First-principles data

Crystal & Space group & Method & Remark & Computed electronic band gap [eV] & observed \\
\hline
CsNaF2 & P4/nmm & HSE06 & - & 7.87 & - \\
Ca$_4$ReN$_4$ & P$\bar{1}$, #2 & r2SCAN & - & 0.20 & - \\
Er$_3$GaS$_6$ & Cmc2$_1$, #36 & r²SCAN+rVV10 & 4f levels left out & 2.44 & band gap 3.08 eV (powder, optical absorption edge) \\
CuZn$_2$InSe$_4$ & I$\bar{4}$2m, #121 & DD-r²SCANH with spin-orbit coupling & - & 1.48 & - \\
NaBeSb & P6$_3$/mmc, #194 & HSE06 & - & 1.49 & - \\
TaNbO5 & Pnma & DD-r²SCANH with spin-orbit coupling & - & 5.02 & - \\
Pd$_2$S$_3$ & Pmmn, #59 & DD-r²SCANH with spin-orbit coupling & - & 0.87 & - \\
Zr$_3$ZnN & Cmcm, #63 & r2SCAN & - & 0.00 & - \\
CuPS & Pnma, #62 & HSE06 & - & 0.54 & - \\
LiTaO$_2$ & P6$_3$/mmc, #194 & G0W0 with spin-orbit coupling & - & 2.62 & - \\
caesium nitrate (CsNO$_3$) & Pmmn, #59 & HSE06+D3 & - & 5.31 & - \\
Bi$_2$Si$_3$O$_9$ & P6$_3$/m, #176 & r²SCANh & - & 5.15 & - \\
AuSbSe & Pca2$_1$, #29 & r²SCAN+D4 & - & 0.52 & - \\
Y3ScS6 & Pnnm & HSE06 & - & 1.39 & - \\
Tl$_2$TiO$_3$ & Pnma, #62 & HSE06 & - & 2.56 & - \\
MgCd2ZnTe4 & I-4 & G0W0 with spin-orbit coupling & - & 2.25 & - \\